Ti₂TaV₃C₄ (P3̄m1) | mBEEF | E_f: -0.52 eV atom⁻¹
NaTi₂O₄ (Imm2) | SevenNet-l3i5 (machine-learned potential) | average volume per atom: 12.4 Å^3/atom; vs experiment: NaTi2O4 (Pnma): volume 10.51 Å³/atom (diffraction)
CuAu₃Ag₂In₄Sn₂ (Amm2) | DFT-HSE06 (remark: doubtful: it includes the strain energy of another functional's geometry) | relative energy E_rel (reference: Fmm2 ordering): 3.492 meV atom⁻¹
Zr8SiC3 (R-3m) | SevenNet-l3i5 (machine-learned potential) | average volume per atom: 19.4 Å^3/atom